First-principles data

Crystal  Space group  Theory  Remark  Calculated Eg [eV]  measured
LaInO3  P63/mmc  HSE  -  3.64  -
Ba3SnS5  I4/mcm  HSE  -  2.68  -
RbCeMgTe3  Cmcm  HSE  -  2.53  -
FrAl(NH2)4  P4/n  HSE  -  4.62  -
RbTlPtF6  P312  HSE  -  4.13  -
HgNiOsO6  P312  HSE  -  0.82  -
Lu3C2H  Immm  r²SCAN  -  0.00  -
La2YAuTe5  Cmc21  HSE  -  0.46  -
LiMgCrO4  Cmcm  r²SCAN+U  -  0.72  -
K2CuMnCl6  I4/mmm  HSE  -  1.34  -
RbKSiSe2S  C2/m  HSE  -  3.46  -
RbInSiO4  P31c  r²SCAN  -  3.50  -
Fr2CaBr2Cl2  I4/mmm  r²SCAN+rVV10  -  5.03  -
CeCu3Cl8  C2/m  HSE  -  0.00  -
hexagonal ZnIn2S4  P-3m1  HSE  -  1.00  ZnIn2S4 (hexagonal, P63mc): band gap = 2.5 eV (powder, 300 K, UV-Vis diffuse reflectance)
Sr2ZnBiN  P4/mmm  HSE  -  0.00  -
Rb3NdV2O8  P-3m1  HSE  4f levels left out  4.97  -
Fr2Na3H5  C2/m  r²SCAN  -  3.49  -
AgVF5  C2/c  HSE  -  2.53  -
KRhF4  C2/c  HSE  -  3.20  -
MgAg6Al  P-6m2  r²SCAN  -  0.00  -
Rb2NiCl6  Fm-3m  HSE  -  1.65  -
Pr(OH)2Cl  P21/m  HSE  4f levels left out  6.45  -
KBa2IO6  R-3  HSE  -  4.83  -
Cm5PS4  R-3m  HSE  -  0.00  -
TiVI6  P-31m  HSE  -  1.34  -
Y3FeO6  Cmc21  HSE  -  4.33  -
SrYAgTeSe2  Cmcm  r²SCAN+rVV10  -  1.35  -
NiC4O4·4H2O  C2/c  HSE  -  3.48  -
CoSeCl  P21/m  HSE  -  2.07  -
CsBaAu3H6  R3  HSE  -  3.32  -
Ac3Mg2TcO9  P-3m1  HSE  -  1.03  -